Calculated properties

When cubic La12Ni6Te [Im-3] is calculated with PBEsol+DMFT at 600 K with a fixed double counting, paramagnetic, the paramagnet's gap by DMFT is 0.0 eV, the mass enhancement by DMFT is 1.00, the electronic heat capacity coefficient γ by DMFT, per formula unit is 54.0 mJ/(mol K²), the largest instantaneous local moment along one axis by DMFT is 1.01 μB and the paramagnet's largest lasting local moment along one axis by DMFT is 0.00 μB.

We ran r2SCAN on RbSbF6 [R-3] and found that its volume is 16 Å³/atom.

We ran r2SCAN on monoclinic Li6Sn2O7 [C2/c] and found that its volume is 10 Å³/atom.

We ran r2SCAN+DMFT at 600 K with a fixed double counting, paramagnetic on hexagonal Ni5Ge2 [P6_3cm] and found that its paramagnet's gap by DMFT is 0.0 eV, its mass enhancement by DMFT is 1.39, its electronic heat capacity coefficient γ by DMFT, per formula unit is 12.2 mJ/(mol K²), its largest instantaneous local moment along one axis by DMFT is 0.99 μB and its paramagnet's largest lasting local moment along one axis by DMFT is 0.08 μB.

We ran r2SCAN on orthorhombic Cd3MnTe4 [Pmm2] and found that its net moment is 0.0 μB/atom.

We ran derived from the RPA on the spins' coupling (on r2SCAN+U's orbitals) on CaNiSi2O6 clinopyroxene (remark: too small to rank the orders) and found that its lead of the best antiparallel order over parallel spins by the RPA is 1 meV per magnetic atom.

When hexagonal KZnP [P6_3/mmc] is calculated with AFQMC on the volume (with the RPA's size correction), the bulk modulus by AFQMC is 34.4 GPa, the volume by AFQMC is 24.04 Å³ per atom and the correction by AFQMC to the volume is -0.5 %. In experiments on it, the volume is 24.48 Å³/atom (diffraction).

We ran r2SCAN+rVV10 on the (11-20) surface of Sr3(AsO4)2 [R-3m] and found that its surface energy is 1.0 J/m2.

We ran r2SCAN on hexagonal Ni3N [P6_322] and found that its net moment is 0.0 μB/atom.

We ran r2SCAN+U+rVV10 on monoclinic Cu2MoO5 [C2/m] and found that its shear modulus is 20 GPa and its Young's modulus is 54 GPa.

When monoclinic Hf5ZrC4 [C2/m] is calculated with r2SCAN, the volume is 15 Å³/atom.

When monoclinic Ge4Te3Se [P2/c] is calculated with r2SCAN+rVV10, the theoretical least direct gap is 0.39 eV.

When orthorhombic Al2SnO4 (100) [Ama2] is calculated with r2SCAN+rVV10, the surface energy is 1.1 J/m2.

We ran AFQMC on the volume (against r2SCAN) on tetragonal Ag2GaBO4 [I-4] and found that its correction by AFQMC to the volume is -0.4 %.

When monoclinic Ag2CdSiSe3S (001) [Cm] is calculated with r2SCAN, the surface energy is 0.3 J/m2.

When L21 Co2ZrSn is calculated with r2SCAN, the net moment is 0.5 μB/atom. Experiment gives Co2ZrSn (Fm-3m) a saturation moment per atom of 0.378 μB (L2_1).

When LiAg5Au4 [Cmmm] is calculated with r2SCAN, the net moment is 0.0 μB/atom.

We ran r2SCAN+DMFT at 600 K with a fixed double counting on tetragonal Fe3Pt4Ag [P4/mmm] and found that its magnetic ions' share of the states at the poorer edge of the gap by DMFT, taken as 0 if there is no gap or a wide band sets it is 0.00 %.

When monoclinic Na2Al2TeS3 [C2] is calculated with r2SCAN, the density is 2.69 g/cm³, the energy above competing phases is 13 meV/atom and the cohesive energy is 3.82 eV/atom.

When orthorhombic Zr2S (100) [Pnnm] is calculated with r2SCAN, the surface energy is 1.3 J/m2.

We ran r2SCAN+U on monoclinic AgCoF5 [C2/c] and found that its energy of formation is -1.8 eV/atom.

When trigonal PbMg2Cl6 [P-31m] is calculated with AFQMC on cohesion (against r2SCAN), the correction by AFQMC to the cohesive energy is 0.10 eV per atom.

We ran r2SCAN on orthorhombic TbNiSi [Pnma] and found that its energy of formation is -0.8 eV/atom.

We ran r2SCAN on tetragonal FeNiPt6 (112) [P4/mmm] and found that its work function is 5.3 eV.

When tetragonal BeGeAs2 [I-42d] is calculated with r2SCAN+rVV10, the density is 4.90 g/cm³, the energy above competing phases is -66 meV/atom and the cohesive energy is 3.76 eV/atom.

When monoclinic CuMg2V2O8 [P2_1/c] is calculated with r2SCAN+rVV10, the density is 4.00 g/cm³, the energy above competing phases is 4 meV/atom and the cohesive energy is 5.61 eV/atom.

When chalcopyrite ZnSiAs2 (110) is calculated with r2SCAN, the surface energy is 0.8 J/m2.

We ran r2SCAN on the (11-24) surface of hexagonal MnPtGa [P63/mmc] and found that its work function is 4.4 eV.

When hexagonal LaRhHg [P-62m] is calculated with r2SCAN, the energy of formation is -0.7 eV/atom.

When FeCoB2 [Pmc21] is calculated with r2SCAN, the energy of formation is -0.2 eV/atom.

When TaGaAl2 [I4/mmm] is calculated with r2SCAN, the density is 8.09 g/cm³, the energy above competing phases is -18 meV/atom, the cohesive energy is 4.84 eV/atom and the states at Fermi level is 0.13 per eV per atom.

We ran the RPA on the spins' coupling (on r2SCAN+U's orbitals) on orthorhombic MnSnF4 [Cmc2_1] and found that its lead of parallel spins by the RPA is -12 meV per magnetic atom.